Th₂AsON [P3m1]
functional: HSE06
volume per atom: 20 A^3/atom

B27 FeB
functional: r²SCAN
calculated E_gap: 0.0 eV
lab value: band gap 0 eV (a metal, no gap)

Bi₄As₃S(101̄) surface [Pm]
functional: r2SCAN+rVV10
surface energy σ: 0.4 J m-2

HfNi₆Si₄(0001) surface [R3̄m]
functional: r²SCAN
remark: on (0001), N next to Si, H to Ni
r²SCAN barrier height Eb for dissociative chemisorption of gaseous NH₃: 0.19 eV
energy barrier for NH₃ dissociation from the molecularly adsorbed state (r²SCAN): 0.62 eV
ETS for NH₃ dissociation in r2SCAN: 0.185 eV
EFS(NH₃ dissociation, adjacent fragments, r²SCAN): -1.27 eV

Pb₁₅CuS₄₈ [Cm]
functional: HSE06
calculated E_gap: 1.0 eV

AgZn3InS5 [P1], interstitial Li
functional: the study of a defect (r2SCAN, against HSE06's band edges)
ΔEf of the defect at midgap under optimal growth conditions for its formation: 0.96 eV
formation energy of the interstitial with the Fermi level at midgap, referenced to the pure element: -1.27 eV

TlAgSe [Pnma]
functional: r2SCAN+rVV10
density ρ: 8.96 g/cm3
signed distance to the hull of all other phases (positive above): -16 meV/atom
cohesive energy: 3.03 eV atom⁻¹
lab value: density 8.93 g/cm³ (TiNiSi type, X-ray diffraction)

Y₄IrGa₃ [Pmm2]
functional: r²SCAN
density ρ: 6.77 g/cm3
signed distance to the hull of all other phases (positive above): 36 meV/atom
cohesive energy: 4.79 eV atom⁻¹
density of states at the Fermi level: 0.77 per eV per atom

Sc₂MoO₆ [P4₂/mnm]
functional: r2SCAN+U
volume per atom: 12 A^3/atom

Heusler LuPd₂In
functional: r²SCAN
density ρ: 11.29 g/cm3
signed distance to the hull of all other phases (positive above): -46 meV/atom
cohesive energy: 4.62 eV atom⁻¹
density of states at the Fermi level: 0.43 per eV per atom

CsPd2F5 [Imma]
functional: r²SCAN
volume per atom: 17 A^3/atom
lab value: volume 17.03 Å³/atom (diffraction)

Rb2NaZn2H5C4O14 [P21/c]
functional: DD-r2SCANH with spin-orbit coupling
DD-r²SCANH Eg(min. direct) − Eg(fundamental): 0.00 eV

Ta₃Cr₃N(331) surface [Fd3̄m]
functional: r²SCAN
surface energy σ: 2.9 J m-2

Ta6CN2 [P-31m], neutral N vacancy, N-rich
functional: r²SCAN
formation energy E_f: 3.7 eV

Lu₅Pb₃(0001) surface [P6₃/mcm]
functional: r²SCAN
surface energy σ: 1.1 J m-2

LaMo2Si2C [P4/mmm]
functional: r²SCAN
surface energy γ of the lowest-energy face in its most stable termination: 0.65 J m-2
Φ (lowest-energy face, lowest-energy termination): 2.45 eV

Y₂Hf₂N₃(001) surface [C2/m]
functional: r2SCAN+rVV10
E_vac − EF: 3.8 eV

Ag₂AlBSe₄ [I4̄]
functional: r²SCAN
volume per atom: 22 A^3/atom

Mg₁₈Zn₈TiO₂₇(100) surface [R3̄m]
functional: r²SCAN
surface energy σ: 0.9 J m-2

Ag₂CdGeTe₂Se₂ [C2]
functional: a fit to the RPA's screening (on r2SCAN's bands)
range-separation parameter μ: 1.16 Å⁻¹

Lu₈Ge₃VO₂₀ [P1]
functional: r²SCAN
shear modulus G: 54 GPa
Young's modulus E: 132 GPa

Mg₂Pb₂As₃P [C2]
functional: r2SCAN+rVV10
ΔE for the lowest-energy site swap of two unlike atoms: 0.51 eV

GdNiO₃ [Pnma]
functional: r²SCAN
elongation of the Wulff polyhedron: 1.05
equilibrium morphology flatness: 1.003
dominant facet family's share of the equilibrium crystal shape (ECS) area: 62 %
area-weighted mean surface energy from the Wulff construction: 1.44 J m-2
5 nm particle formation energy: -2.337 eV atom⁻¹
equilibrium morphology sphericity: 0.93

S₂O₅F₂(100) surface [P4̄2₁c]
functional: r2SCAN+rVV10
surface energy σ: 0.1 J m-2

Mg₂Mn₃O₈ [C2/m]
functional: HSE06
calculated direct band gap: 3.85 eV

Ba₆SnNb₄O₁₈ [R3̄m]
functional: r2SCAN+rVV10
shear modulus G: 71 GPa
Young's modulus E: 181 GPa

Mg₂MnF₆ [P3̄1m]
functional: r2SCAN+U
remark: the magnetic order is undecided
net magnetic moment μ: 0.0 μB per atom

Mn4Fe3Al2 [P-1], (20-1) surface
functional: r²SCAN
E_vac − EF: 4.3 eV

Lu₂CoRu₃(101̄1) surface [R3̄m]
functional: r²SCAN
E_vac − EF: 3.0 eV

FeNiPt₂ [P4/mmm]
functional: a learned potential, on slabs that it relaxed and DFT didn't
mean surface energy γ of the equilibrium morphology (slabs relaxed by ML force field, not by DFT): 2.44 J m-2
surface area share of the dominant form in the equilibrium morphology (slabs relaxed by ML potential, not DFT): 56.2 %
Wulff shape flatness (MLIP-relaxed slabs, no DFT relaxation): 1.03
equilibrium crystal shape (ECS) elongation from MLFF-relaxed slabs without DFT relaxation: 1
Wulff shape sphericity (MLIP-relaxed slabs, no DFT relaxation): 0.94

Ga₇Ta₈ReF₄₈ [P1]
functional: r²SCAN
density ρ: 4.61 g/cm3
cohesive energy: 5.05 eV atom⁻¹

Zn₄Fe₄Rh₃SiO₁₆ [P1̄]
functional: HSE06
formation energy from the elements: -1.6 eV atom⁻¹